DFT results

1. B2 AuMg: LDA (VWN) density of states within about 0.2 eV of the Fermi level 0.281 states/eV per atom
2. Pt2NiCu3 (Cm, monoclinic), under biaxial strain of -2% in the (001) plane: DFT (PBEsol) (remark: doubtful: the average over energy may be far from the value at the Fermi level itself, and can even change the other way) density of states within about 0.2 eV of the Fermi level 0.712 states/eV per atom
3. SrAg2Si2 (I4/mmm, tetragonal), under biaxial strain of +2% in the (001) plane: PBE+D3 density of states within about 0.2 eV of the Fermi level 0.306 states/eV per atom, mean in-plane stress, positive in tension 2.031 GPa
4. inverse Heusler Mn2CoSi: RPBE (remark: doubtful) density of states within about 0.2 eV of the Fermi level 0.735 states/eV per atom, mean Fermi velocity 1.417 10⁵ m/s, spin polarisation near the Fermi level 99.46 %, largest spin moment on one atom 2.744 μB
5. ZnAl2CGe (P3m1, trigonal): DFT (PBEsol) density of states within about 0.2 eV of the Fermi level 0.428 states/eV per atom
6. FeB-type YNi: DFT (PBE) density of states within about 0.2 eV of the Fermi level 0.760 states/eV per atom
7. MnNiP2 (P-3m1, trigonal), fixed MnNiAs2 cell: DFT (PBE) density of states within about 0.2 eV of the Fermi level 0.616 states/eV per atom, spin polarisation near the Fermi level -22.12 %, largest spin moment on one atom 2.746 μB
8. FeCoPtNi (Pmmm, orthorhombic): r2SCAN meta-GGA density of states within about 0.2 eV of the Fermi level 0.502 states/eV per atom, mean Fermi velocity 4.413 10⁵ m/s, spin polarisation near the Fermi level -36.41 %, largest spin moment on one atom 3.182 μB
9. SrYIr4C4 (F222, orthorhombic), 2 GPa: DFT (PBE) density of states within about 0.2 eV of the Fermi level 0.427 states/eV per atom
10. NiFe (P-6m2): DFT (PBE) density of states within about 0.2 eV of the Fermi level 0.912 states/eV per atom, mean Fermi velocity 3.331 10⁵ m/s, spin polarisation near the Fermi level -40.78 %, largest spin moment on one atom 2.361 μB; vs observed: NiFe (alloy, Fm-3m): ordered moment 2.6 μB (for Fe, neutron diffuse scattering)
11. Al3SbP2As2 (Fmm2, orthorhombic): DFT (PBEsol) density of states within about 0.2 eV of the Fermi level 0.203 states/eV per atom
12. silicon (Si) (I4/mmm, tetragonal): DFT (PBEsol) density of states within about 0.2 eV of the Fermi level 0.402 states/eV per atom, mean Fermi velocity 17.62 10⁵ m/s, energy relative to the β-tin structure 169.9 meV/atom
13. Li2PtGa (F-43m, cubic): r2SCAN meta-GGA density of states within about 0.2 eV of the Fermi level 0.322 states/eV per atom, mean Fermi velocity 9.120 10⁵ m/s, shear modulus (Hill average) 36.75 GPa, Young's modulus (Hill average) 97.24 GPa, elastic constant C11 111.5 GPa, elastic constant C12 81.67 GPa
14. Ni3S2 (R32): r2SCAN+rVV10 density of states within about 0.2 eV of the Fermi level 0.391 states/eV per atom
15. ferric oxide (Fe2O3) (R-3c, rhombohedral): DFT (PBEsol) (remark: doubtful: the average over energy may be far from the value at the Fermi level itself, and can even change the other way) density of states within about 0.2 eV of the Fermi level 0.791 states/eV per atom
16. FeCoNi2 (Pmmm, orthorhombic), under biaxial strain of -3% in the (001) plane: revPBE density of states within about 0.2 eV of the Fermi level 0.819 states/eV per atom, mean Fermi velocity 2.847 10⁵ m/s, spin polarisation near the Fermi level -64.08 %, largest spin moment on one atom 2.618 μB
17. CoV2Se4 (C2/m, monoclinic), +2% axial strain in the [100] direction: r2SCAN meta-GGA density of states within about 0.2 eV of the Fermi level 0.661 states/eV per atom, energy relative to the unstrained cell 2.642 meV/atom, uniaxial stress, positive in tension 2.437 GPa
18. MnFePd3Ni3 (P-4m2): DFT (PBEsol) density of states within about 0.2 eV of the Fermi level 0.684 states/eV per atom, spin polarisation near the Fermi level -53.61 %, largest spin moment on one atom 3.539 μB
19. Cu2Tl2SSe3 (C2): DFT (PBEsol) (remark: doubtful) density of states within about 0.2 eV of the Fermi level 0.091 states/eV per atom
20. BaCo2CN (Fmmm), +3% biaxial strain in the (001) plane: DFT (PBE) density of states within about 0.2 eV of the Fermi level 0.587 states/eV per atom, energy relative to the unstrained cell 36.29 meV/atom, mean in-plane stress, positive in tension 10.51 GPa
21. Ti (P6/mmm): r2SCAN meta-GGA density of states within about 0.2 eV of the Fermi level 0.795 states/eV per atom, mean Fermi velocity 2.376 10⁵ m/s
22. NaFe2O3 (P-3m1, trigonal): DFT (PBEsol) (remark: not the ground state; doubtful) density of states within about 0.2 eV of the Fermi level 0.405 states/eV per atom, spin polarisation near the Fermi level -80.54 %
23. Ti3CoPd2Ge3 (Amm2, orthorhombic), +2% strain along the [001] axis, no transverse cell relaxation: r2SCAN meta-GGA density of states within about 0.2 eV of the Fermi level 0.711 states/eV per atom, energy relative to the unstrained cell 4.420 meV/atom, uniaxial stress, positive in tension 4.675 GPa
24. MgAg2 (C2/m, monoclinic): optB88-vdW density of states within about 0.2 eV of the Fermi level 0.259 states/eV per atom